Q: What does Stillinger-Weber (force field) give for Zn3SSeTe in P3m1?
A: The Hill-averaged shear modulus GH is 36.53 GPa, the VRH-averaged elastic modulus E is 96.70 GPa, the elastic stiffness c11 is 163.0 GPa, the elastic stiffness c12 is 77.35 GPa, the elastic stiffness c13 is 56.78 GPa and the elastic stiffness c33 is 126.4 GPa.

Q: What does GGA-PBEsol give for a (11-20)-oriented w-boron nitride surface in P6_3mc (5.1 Å film)?
A: The EA is 2.78 eV.
Experiment gives BN (cubic, F-43m) an electron affinity of -0.3 eV.

Task: estimate the GGA-PBEsol result for MnP-type PdSi in Pnma.
Answer: ρ 7.653 g/cm³, mean nearest-neighbour distance 2.436 Å, lattice parameter along the a axis 5.593 Å, b-axis length 3.424 Å, cell parameter along the c axis 6.095 Å and mean bond length at the Si site for 8-fold coordination 2.569 Å
In experiments on PdSi (Pnma), the density is 7.69 g/cm³ and a = 5.617, b = 3.391, c = 6.153 Å (diffraction, on the paper's own axes).

Task: estimate the WC result for ordered Ba0.5Ca0.5 in Pm-3m.
Answer: V/N 47.1 Å3/atom

Task: estimate the r2SCAN0 result for a Li(Cd) center (site 2 of 3) in magnesium cadmium zinc sulfide MgCd3Zn2S6 in P3m1 (1 in 9).
Answer: calculated highest occupied to lowest unoccupied eigenvalue gap 0.000 eV

Q: What does GGA-PBE give for the (11-20) surface of VSe in P63/mmc (3.6 Å film) (remark: not the ground state)?
A: The WF is 4.48 eV.

Task: estimate the GGA-PBEsol result for ordered Sn0.125Ge0.875 in I-42m.
Answer: calculated highest occupied to lowest unoccupied eigenvalue gap 0.000 eV

Q: What does PET-OMAD-S (machine-learned potential) give for TeSe3 in Cmmm?
A: The ΔH_mix from the Cmmm end members Te and Se is -17.11 meV atom⁻¹.

Task: estimate the GGA-PBE result for the tungsten molybdenum carbide WMoC in P2_1/c.
Answer: lattice parameter along the a axis 5.226 Å, b-axis length 4.749 Å, cell parameter along the c axis 6.086 Å, ρ 12.83 g/cm³, mean nearest-neighbour distance 2.109 Å and β (conventional cell) 90.35 °

Q: What does r²SCAN give for a neutral Pt(Ga) center in FeSi-type PtGa (32-atom cell) (remark: doubtful)?
A: The N(E) within ~0.4 eV of EF is 0.343 states/eV per atom.

Q: What does PW91 give for a (010)-oriented surface of CaAg intermetallic in Cmcm (22.8 Å film) (remark: doubtful: it includes the strain energy of another functional's geometry)?
A: The γ_surf is 0.57 J/m^2.

Task: estimate the r²SCAN result for a (001) film of HfC (about 12 Å thick).
Answer: N(E) within ~0.2 eV of EF 0.126 states/eV per atom

Task: estimate the GGA-PBE result for a (0001)-oriented corundum-type diindium trioxide surface in R-3c (9.8 Å film).
Answer: EA 5.10 eV
In experiments on In2O3 (Ia-3), the electron affinity is 4.5 eV.

Q: What does LDA give for a two-dimensional (2D) nanosheet of silicon ditelluride?
A: The N(E) within ~0.4 eV of EF is 0.454 states/eV per atom.

Q: What does GGA-PBE give for F substituting for N (next to 3 Nb and 3 Ta) in TaNb2N3 in P21/m (8.33% F)?
A: The N(E) within ~0.4 eV of EF is 0.411 states/eV per atom.

Q: What does GGA-PBEsol give for a (10-10)-oriented surface of titanium niobium aluminum carbide TiNbAlC in P-3m1 (10.6 Å film)?
A: The N(E) within ~0.2 eV of EF is 0.641 states/eV per atom.

Q: What does PET-MAD-S 1.6 (machine-learned potential) give for BaHfZn2 in P4/mmm?
A: The elastic stiffness c44 is 27.55 GPa, the ν_VRH is 0.304, the isotropic aggregate VP is 3.370 km/s, the aggregate shear-wave velocity VS is 1.788 km/s and the θD from elastic constants is 207.1 K.

Task: estimate the MACE-MPA-0+D3(BJ) (machine-learned potential) result for ordered Sc0.6In0.4N in C2/m.
Answer: Hill-averaged shear modulus GH 120.8 GPa, VRH-averaged elastic modulus E 299.2 GPa and ν_VRH 0.238

Task: estimate the GGA-PBEsol result for a (10-10)-oriented film of niobium hemicarbide (about 8 Å thick, with V for the outermost Nb).
Answer: WF 3.47 eV

Q: What does GGA-PBEsol give for an In(Sn) center in Nb6SnPb intermetallic in Pm-3 (1 in 4)?
A: The lattice parameter along the a axis is 5.280 Å, the avg. dopant–NN distance (12 neighbors) is 2.951 Å and the volume change per atom is 0.030 %.

Q: What does RPBE give for a (010)-oriented surface of titanium tungsten silicide TiWSi4 in Amm2 (10.0 Å film)?
A: The WF is 4.45 eV.

Task: estimate the GGA-PBEsol result for indium orthovanadate in I4_1/a.
Answer: static dielectric constant 21.2

Task: estimate the rev-vdW-DF2 result for the cadmium manganese chloride CdMnCl4 in C2/m.
Answer: mean interlayer spacing ⟨d⟩ 5.799 Å

Q: What does GGA-PBEsol give for a two-dimensional (2D) nanosheet of Ga4Te2SeS (remark: doubtful)?
A: The EA is 3.92 eV.

Q: What does PET-OMAD-S (machine-learned potential) give for the (001) surface of Mg6SiGe2 in Immm (6.7 Å film)?
A: The γ_surf is 0.86 J/m^2.

Task: estimate the r²SCAN result for a (001)-oriented α-elemental chromium surface (8.5 Å film) (remark: doubtful: it includes the strain energy of another functional's geometry).
Answer: γ_surf 3.91 J/m^2
Measurements on Cr (bcc, Im-3m) find a mean surface energy of 2.2 J/m².

Task: estimate the r2SCAN+rVV10 result for a neutral V(W) center (next to 6 S) in W2Mo2S5Se3 in P3m1 (36-atom cell, from the pure elements) (remark: doubtful: it includes the strain energy of another functional's geometry).
Answer: E_f 5.81 eV

Task: estimate the GGA-PBEsol result for a Te(Sb) center in cesium mercury antimonide CsHgSb in P6_3/mmc (1 in 8).
Answer: substitutional energy -0.37 eV

Task: estimate the PBE+D3(BJ) result for a two-dimensional (2D) nanosheet of MnBi2Se2Te2 in R-3m (2 layers).
Answer: cleavage energy 0.43 J/m^2

Task: estimate the revPBE+D3(BJ) result for LaCu2Si2 in I4/mmm.
Answer: N(E) within ~0.4 eV of EF 0.261 states/eV per atom

Task: estimate the r2SCAN+rVV10 result for a neutral Mo(Ti) center in titanium molybdenum nitride TiMoN2 in P-6m2 (36-atom cell, from the pure elements) (remark: doubtful: it includes the strain energy of another functional's geometry).
Answer: E_f 2.09 eV

Q: What does HSE06@PBE give for a two-dimensional (2D) nanosheet of LaBiO2I2?
A: The calculated largest energy gap near the Fermi level is 2.367 eV and the calculated highest occupied to lowest unoccupied eigenvalue gap is 2.367 eV.